Hf4Co7Ge6 [Im-3m, no. 229], point defect Cd_Ge, 16.7% Cd
functional: r²SCAN+SOC
electronic DOS in a window of about ±0.4 eV centered on the Fermi energy: 0.512 states/eV per atom

Ti2C [Pnma], (100) surface, 9.9 Å film
functional: BEEF-vdW
remark: doubtful: it includes the strain energy of another functional's geometry
surface energy: 2.56 J/m²

NiPS [P21/c, no. 14], (010) facet, 5.5 Å film
functional: HSE12s
remark: doubtful
theoretical band gap Eg: 0.32 eV

ilmenite-type calcium stannate
functional: PBEsol
volume per atom: 13.3 Å³ per atom
expt.: volume = 13.29 Å³/atom (diffraction)

PtNi3CuAl3 [P4mm, no. 99], point defect Pd_Pt, 1 in 4
functional: r²SCAN+rVV10
substitutional energy: 0.14 eV

YScPd [Pnma, no. 62], point defect Au_Pd, 1 in 8
functional: OFR2
electronic DOS in a window of about ±0.4 eV centered on the Fermi energy: 1.056 states/eV per atom

TiMo3Se2Te6 [P3m1, no. 156], point defect Cl_Te (site 1 of 6), 1 in 18
functional: BEEF-vdW
remark: doubtful: it includes the strain energy of another functional's geometry
substitutional energy: 0.14 eV

Cd2Zn2Hg2S3Se3 [Cm]
functional: LDA
remark: doubtful: the gap is so narrow that the bands may be inverted
electron band mass: 0.03 m_0

Sc3PTe [P-1, no. 2], neutral point defect Va_Sc (site 3 of 3), 30-atom cell
functional: HSE06
electronic DOS in a window of about ±0.4 eV centered on the Fermi energy: 0.572 states/eV per atom

Co4Fe3Ni [P-6m2, no. 187]
functional: WC
magnetic moment per atom: 1.78 μB per atom

Zr4CoPt [I422]
functional: r2SCAN
a-axis length: 6.520 Å
unit cell dimension c: 5.454 Å
ρ_calc: 8.866 g/cm³
average nearest-neighbor distance: 2.770 Å
minimum interatomic distance: 2.727 Å

MnZn3Te4 [P-42m, no. 111], point defect Bi_Te, 1 in 16
functional: r2SCAN
net spin magnetic moment per cell: 1 μB
highest spin moment of any atom: 4.485 μB